Within DFT-LDA, InScO3 (space group C2/m, #12) (remark: doubtful: it includes the strain energy of another functional's geometry) is found to have an enthalpy of formation of -2.9 eV per atom.
MgZnO2 (space group Pmc21, #26) was studied in PBEsol+D3(BJ) (remark: doubtful: it includes the strain energy of another functional's geometry), where its enthalpy of formation equals -2.1 eV per atom.
Mn2Fe3Co3 (space group R-3m, #166) was studied in PET-OMat-S (machine-learned potential), where its enthalpy of formation equals 0.0 eV per atom.
Within SevenNet-l3i5 (machine-learned potential), molybdenum mononitride (space group P63/mmc, #194) is found to have an enthalpy of formation of -0.4 eV per atom. Experiment gives MoN (phase not stated) a formation enthalpy of -70 kJ/mol.
A two-dimensional (2D) nanosheet of MoReS3Se (space group Pm, #6) (layer count 1) was studied in rev-vdW-DF2 (remark: doubtful: it includes the strain energy of another functional's geometry), where its enthalpy of formation equals -0.6 eV per atom.
Within DFT (PBEsol), scandium(III) oxide (space group C2/m, #12) is found to have an enthalpy of formation of -3.6 eV per atom. In experiments on Sc2O3 (Ia-3), the formation enthalpy is -1870 kJ/mol.
Sr2TiRuO6 (space group P4/mmm, #123) was studied in MACE-MPA-0 (machine-learned potential), where its enthalpy of formation equals -2.6 eV per atom.
Ca3Hg3As2P (space group P-6, #174) was studied in PBE+D3(BJ) (remark: doubtful: it includes the strain energy of another functional's geometry), where its enthalpy of formation equals -0.6 eV per atom.
SnSSe (space group Imma, #74) was studied in PET-MAD-S 1.6 (machine-learned potential), where its enthalpy of formation equals -0.5 eV per atom.
elpasolite caesium silver indium chloride was studied in PET-OMat-S+D3(BJ) (machine-learned potential), where its enthalpy of formation equals -1.7 eV per atom.
Within DFT-LDA, Li2TaNbO6 (space group Fm-3m, #225) is found to have an enthalpy of formation of -2.8 eV per atom.
HfSnO4 (space group Cmmm, #65) was studied in MACE-MPA-0+D3(BJ) (machine-learned potential), where its enthalpy of formation equals -2.8 eV per atom.
Within optB88-vdW, InGaSeTe (space group R3m, #160) (remark: doubtful: it includes the strain energy of another functional's geometry) is found to have an enthalpy of formation of -0.4 eV per atom.
Within DFT (PBE), zinc germanium dinitride (space group R3m, #160) is found to have an enthalpy of formation of 0.0 eV per atom.
Within PBE+D3(BJ), L12 AuCu3 (space group Pm-3m) (remark: doubtful: it includes the strain energy of another functional's geometry) is found to have an enthalpy of formation of 0.0 eV per atom. In the lab, it shows a formation enthalpy of -29 kJ/mol (320 K).
Within DFT-LDA, zirconium(IV) telluride (space group P-3m1, #164) is found to have an enthalpy of formation of -0.9 eV per atom. In experiments on ZrTe2 (P-3m1), the formation enthalpy is -294.1 kJ/mol (powder, 298.15 K, fluorine combustion calorimetry).
Within r2SCAN meta-GGA, zirconium oxide sulfide (space group P213, #198) is found to have an enthalpy of formation of -2.8 eV per atom.
Within PET-OMAD-S (machine-learned potential), Ru2GaP (space group P21) is found to have an enthalpy of formation of -0.5 eV per atom.
Within DFT (PBE), Y2Ga2AlInN6 (space group P1, #1) is found to have an enthalpy of formation of -0.8 eV per atom.
B1 magnesium monosulfide was studied in DFT (PBEsol), where its enthalpy of formation equals -1.5 eV per atom. Experiment gives it a formation enthalpy of -347 kJ/mol, or -1.8 eV/atom (298 K).
Within DFT (PBE), Cu2In2STeSe2 (space group C2, #5) is found to have an enthalpy of formation of -0.4 eV per atom.
Within PBE+D3, a two-dimensional (2D) nanosheet of BiSbSe2Te (space group R3m, #160) (layer count 1) (remark: doubtful: it includes the strain energy of another functional's geometry) is found to have an enthalpy of formation of -0.2 eV per atom.
Within DFT (PBEsol), Mn2ZnAl (space group P4/mmm, #123) is found to have an enthalpy of formation of -0.1 eV per atom.
Y2AlGaO6 (space group R-3, #148) was studied in MACE-MPA-0 (machine-learned potential), where its enthalpy of formation equals -3.1 eV per atom.
Within MACE-MPA-0 (machine-learned potential), SnSi2S5O (space group P1, #1) is found to have an enthalpy of formation of -0.8 eV per atom.
beta-trisilicon tetranitride (space group P63/m, #176) was studied in r2SCAN meta-GGA (remark: doubtful: it includes the strain energy of another functional's geometry), where its enthalpy of formation equals -1.3 eV per atom. In experiments on Si3N4 (P63/m), the formation enthalpy is -828 kJ/mol (powder, 298.15 K, fluorine combustion calorimetry).
magnesium silicon diphosphide (space group R-3m, #166) was studied in DFT-LDA (remark: doubtful: it includes the strain energy of another functional's geometry), where its enthalpy of formation equals -0.3 eV per atom.
Sn2Te3Se (space group Cm, #8) was studied in RPBE+D3+SOC (remark: doubtful: it includes the strain energy of another functional's geometry), where its enthalpy of formation equals -0.2 eV per atom.
Sn2PbSeTe2 (space group P3m1, #156) was studied in rSCAN (remark: doubtful: it includes the strain energy of another functional's geometry), where its enthalpy of formation equals -0.4 eV per atom.
In5As3Sb2 (space group I-4m2, #119) was studied in DFT-LDA (remark: doubtful: it includes the strain energy of another functional's geometry), where its enthalpy of formation equals -0.1 eV per atom.
lithium orthogermanate (space group Cmcm, #63) was studied in MS2 (remark: doubtful: it includes the strain energy of another functional's geometry), where its enthalpy of formation equals -2.0 eV per atom.
HfNb5N6 (space group C2/m, #12) was studied in DFT (PBE), where its enthalpy of formation equals -1.1 eV per atom.